First-principles data

compound & space group & functional & mean atomic volume [Å³/atom] & experiment \\
\hline
Heusler Ru2SnTi & Fm-3m & PBE0 & 15.1 & - \\
Cs2AgInCl6 double perovskite & Fm-3m & B3LYP & 31.4 & volume = 28.68 Å³/atom (213 K, diffraction) \\
C3Fe7 & Pnma & LAK & 9.7 & volume = 9.31 Å³/atom (diffraction) \\
hexagonal GaMnPt & - & vdW-DF-cx & 14.5 & volume = 15.08 Å³/atom (diffraction) \\
PtTe & R-3m & optB88-vdW & 23.9 & volume = 22.65 Å³/atom (diffraction) \\
B2 RuSc & Pm-3m & optB86b-vdW & 16.1 & volume = 16.43 Å³/atom (diffraction) \\
chalcocyanite (copper sulfate) & - & B3LYP & 12.0 & volume = 11.36 Å³/atom (diffraction) \\
zinc-blende boron arsenide & - & AM05 & 13.5 & volume = 13.63 Å³/atom (diffraction) \\